First-principles data

Crystal & Space group & Case & Functional & Remark & Result & experiment \\
\hline
BiGaO₃ & R3c & - & DFT-PBE & doubtful: it includes the strain energy of another functional's geometry & heat of formation -1.4 eV/atom & - \\
Au₃CdSn & P3m1 & - & DFT (LDA) & without LO-TO splitting & ω_max(Γ) 177 cm^-1 & - \\
NaAg2PS4 & P-421m & - & DFT (LDA) & - & highest zone-center phonon frequency of the computed cell 530.3 cm^-1; ΔE relative to the I-42m configuration 49.78 meV atom⁻¹ & - \\
Mg₂LaTe₃F & P-6m2 & (0001) biaxial strain, ε = +2.4% & PET-MAD-S 1.6 (machine-learned potential) & - & E(ε) − E(0) 12.07 meV atom⁻¹; avg. in-plane stress (+ = tension) 3.029 GPa & - \\
Fe2BiCl & - & sheet & DFT-PBE & doubtful & workfunction 4.4 eV & - \\
SnTiSe₃Te & - & two-dimensional crystal & WC & doubtful: it includes the strain energy of another functional's geometry & heat of formation -0.6 eV/atom & - \\
TaSi₂C₃ & P3m1 & - & DFT-PBEsol & - & mean atomic volume 12 Å³/atom & - \\
alpha-Ga₄GeO₈ & - & (010) biaxial strain, ε = +2% & DFT-PBEsol & doubtful & harmonic mean of the directional hole effective masses 3.110 m0 & - \\
HgZnSeTe & R3m & cell parameters taken from CdZnSeTe & DFT-PBEsol & without LO-TO splitting & ω_max(Γ) 209 cm^-1 & - \\
V2O5 & Cm & - & DFT-r2SCAN & - & computed minimum direct band gap 1.759 eV & V2O5 (Pmmn): smallest direct gap = 2.3 eV (powder, diffuse reflectance) \\
MoSSe & - & two-dimensional crystal, in-plane εxx = εyy = +1% & Stillinger-Weber (force field) & - & E(ε) − E(0) 2.326 meV atom⁻¹; mean in-plane stress (σxx + σyy)/2 (negative in compression) 1.213 N/m & - \\
V6CuNi & Pm-3 & - & DFT (LDA) & - & DOS near EF (about ±0.2 eV) 1.401 states/eV per atom & - \\
InGa₂As₃ & C222₁ & - & DFT-PBEsol & - & mean atomic volume 24 Å³/atom & - \\
zinc telluride (ZnTe) & F-43m & (001) biaxial strain, ε = +0.75% & DFT-HSE06 & - & computed minimum direct band gap 1.900 eV & unstrained ZnTe (zincblende, F-43m): band gap = 2.28 eV (300 K) \\
TiO2 & P3121 & +3.6% biaxial strain in the (0001) plane & PW91 & - & computed minimum direct band gap 3.236 eV & unstrained TiO2 (anatase, I41/amd): smallest direct gap = 3.98 eV (experiment quoted from earlier work) \\
MgMn₂Se₃ & Cmcm & (001) biaxial strain, ε = +1.5% & DFT-PBEsol & - & net magnetic moment μ 0.0 μB/atom & - \\